According to DFT-PBEsol, O₄Pb₃ [Pbam, No. 55] (uniaxially strained by +3% along [010]) has a volume of 17 Å³ per atom. Experimentally, unstrained O4Pb3 (P42/mbc) has a volume of 18.20 Å³/atom (293 K, diffraction).
According to PET-OMat-S (machine-learned potential), As₂BaLaPd₂ [P3̄m1, No. 164] has a Hill-averaged shear modulus G_H of 25.00 GPa, a Hill-averaged Young's modulus of 67.01 GPa, an elastic constant C11 of 123.7 GPa, an elastic constant C12 of 78.89 GPa, an elastic constant C13 of 40.37 GPa and an elastic constant C33 of 88.11 GPa.
At the DFT-PBEsol level, Co₂Si [P6̄2m, No. 189] shows a magnetization M of 0.5 μB per atom.
At the vdW-DF-C09 level, MgPt₂Ta [P4/mmm, No. 123] shows a formation energy per atom of -0.8 eV atom⁻¹.
At the HSE06+BSE level, Ca₂F₈Si [C2/m, No. 12] (in the unit cell of Sr₂SiF₈) shows a lowest direct exciton binding energy of 1.710 eV and a 589 nm refractive index with excitonic contributions included of 1.488.
At the SevenNet-l3i5 (machine-learned potential) level, MnCo2Sn3 [Cmmm] shows a formation energy per atom of -0.1 eV atom⁻¹.
At the DFT-r2SCAN level, YCuOSe [P4/nmm] (at 5 GPa) (remark: without LO-TO splitting) shows a highest-frequency Γ mode without LO–TO splitting of 551 1/cm.
At the DFT-HSE06 level, Co2Zn2Si [P-3m1] shows a formation energy per atom of 0.1 eV atom⁻¹.
According to DFT-PBEsol, Ba₂ClP [R3̄m, No. 166] has an elastic constant C33 of 38.30 GPa, an elastic constant C44 of 19.25 GPa, a ν_H of 0.265, a speed of sound (longitudinal, polycrystalline) of 3.590 km/s, a polycrystalline shear wave velocity of 2.030 km/s and a Debye temperature from elastic constants of 207.6 K.
At the HSEsol+SOC level, LaRhTe [F-43m] shows a computed band-gap energy of 1.1 eV.
At the DFT-HSE06 level, Ti4AuSiC2 [P-6m2] shows a formation energy per atom of -0.8 eV atom⁻¹.
At the DFT-PBEsol level, GePt₃Si₂ [Cm, No. 8] (remark: doubtful: it relaxed to a cell whose proportions differ from the given one's by over 8%) shows a lowest zone-centre optic mode frequency (negative when imaginary) of 65.73 1/cm.
At the DFT-r2SCAN level, AsGa₂P [C2/m, No. 12] shows a formation energy per atom of -0.3 eV atom⁻¹.
At the HSE12 level, MnNa₂S₄Sn [I4̄, No. 82] shows a computed band-gap energy of 3.2 eV. Experimentally, NaSn0.5Mn0.5S2 (alloy, trigonal, R-3m) has a band gap of 0.7 eV.
According to HISS, AcF₂I [P3̄m1, No. 164] has a computed E_g^dir of 5.821 eV.
According to DFT-HSE06, BeCd₂S₄Zn [R3m, No. 160] has a computed E_g^dir of 2.604 eV.